DFT results

Task: estimate the PBEsol result for Ba2SrIn2As4 [No. 12] (remark: doubtful: the gap is so narrow that the bands may be crossed or inverted).
Answer: calculated band-gap energy 0.05 eV

Q: What does r2SCAN give for CsYCdCl6 [P312] (on the lattice of CsYCdBr6)?
A: The calculated band-gap energy is 4.50 eV.

Q: What does r2SCAN+rVV10 give for NaSnGaF6 [No. 143]?
A: The calculated band-gap energy is 4.66 eV.

Q: What does HSE06 give for Y2Sc2AlN5 [No. 160] (+2% uniaxial strain along [1-100], other dimensions held)?
A: The calculated band-gap energy is 1.11 eV.

Q: What does r2SCAN give for HfZr2SiC4 [P3m1]?
A: The calculated band-gap energy is 0.98 eV.

Task: estimate the HSE06 result for Hf2MoPd [No. 123].
Answer: calculated band-gap energy 0.00 eV

Task: estimate the r2SCAN result for MgZn2O3 [No. 156] (+3% biaxial strain in the (0001) plane).
Answer: calculated band-gap energy 1.70 eV
In the lab, MgZn2O3 (alloy, P63mc) shows a band gap of 3.99 eV (film, optical transmission).

Task: estimate the HSE06 result for AgPSe [No. 62].
Answer: calculated band-gap energy 0.00 eV